1. InSnPS (P3m1): hybrid DFT (HSE06) theoretical minimum direct energy gap 1.17 eV
2. LiCdSb (F-43m): hybrid DFT (HSE06) theoretical minimum direct energy gap 0.98 eV
3. monoclinic AgBiP₂S₆ (C2): hybrid DFT (HSE06) theoretical minimum direct energy gap 2.79 eV, theoretical density 3.60 g/cm³, E_compound − E_competing phases -13 meV per atom; vs expt.: AgBiP2S6 (P-1): band gap 1.7 eV (powder, 295 K, diffuse reflectance)
4. trigonal K₂MgSnI₆ (P312): r2SCAN+rVV10 theoretical minimum direct energy gap 3.17 eV
5. rhombohedral CsYSe₂ (R3̄m): hybrid DFT (HSE06) theoretical minimum direct energy gap 3.43 eV
6. cubic Li₆NCl₃ (Fm3̄m): hybrid DFT (HSE06) theoretical minimum direct energy gap 3.81 eV
7. rhombohedral KLuTe₂ (R3̄m): hybrid DFT (HSE06) theoretical minimum direct energy gap 3.14 eV
8. orthorhombic Sb₂O₃ (Cmc2₁): HSE06+D3 theoretical minimum direct energy gap 3.78 eV, theoretical density 5.84 g/cm³, E_compound − E_competing phases 20 meV per atom; vs expt.: Sb2O3 (Pccn): optical gap 3.32 eV (taking the transition as direct, at an unstated temperature, by diffuse reflectance, on a powder); Sb2O3 (valentinite, Pccn): density 5.76 g/cm³
9. monoclinic KSbS₂ (C2/c): hybrid DFT (HSE06) theoretical minimum direct energy gap 2.25 eV; vs expt.: band gap 1.67 eV (polycrystal, 300 K, database entry flagged as not calculated)
10. hexagonal LiNbTe₂ (P6₃/mmc): DFT (r2SCAN) theoretical minimum direct energy gap 1.00 eV
11. PbClF (F-43m): hybrid DFT (HSE06) theoretical minimum direct energy gap 5.23 eV; vs expt.: PbClF (P4/nmm): band gap 5.2 eV (single crystal, reflection spectroscopy)
12. tetragonal LiInSnSe₄ (I4̄): hybrid DFT (HSE06) theoretical minimum direct energy gap 2.31 eV
13. rhombohedral B₂TeO₆ (R3̄): hybrid DFT (HSE06) theoretical minimum direct energy gap 5.44 eV
14. SiC (P63/mmc): hybrid DFT (HSE06) theoretical minimum direct energy gap 1.85 eV; vs expt.: SiC (cubic, F-43m): smallest direct gap 6.0 eV (300 K)
15. Zn2(HCO2)3(OH) (P1): DFT (r2SCAN) theoretical minimum direct energy gap 4.92 eV
16. tetragonal LiVN₂ (I4̄2d): hybrid DFT (HSE06) theoretical minimum direct energy gap 2.70 eV
17. monoclinic CsZnSb₂ (P2₁/c): hybrid DFT (HSE06) theoretical minimum direct energy gap 1.22 eV
18. hexagonal LaZnPO (P6₃mc): DFT (r2SCAN) theoretical minimum direct energy gap 1.57 eV; vs expt.: LaZnPO (P4/nmm): band gap 1.5 eV (approximate)
19. orthorhombic Zn₂SnO₄ (Pbam): hybrid DFT (HSE06) theoretical minimum direct energy gap 3.15 eV
20. monoclinic PbGe₃Se₄ (Pm): hybrid DFT (HSE06) theoretical minimum direct energy gap 1.25 eV
21. tetragonal MgSb₂O₆ (P4₂/mnm): hybrid DFT (HSE06) theoretical minimum direct energy gap 3.20 eV; vs expt.: optical gap 4.3 eV (powder, optical)
22. orthorhombic Tl₂Te₃ (Pbam): DFT (r2SCAN) theoretical minimum direct energy gap 0.59 eV; vs expt.: Tl2Te3 (C2/c): band gap 0.7 eV
23. cubic Nd₂Ti₂O₇ (Fd3̄m): hybrid DFT (HSE06) (remark: 4f levels left out) theoretical minimum direct energy gap 4.47 eV
24. KTlCl2 (P4/mmm): hybrid DFT (HSE06) theoretical minimum direct energy gap 3.42 eV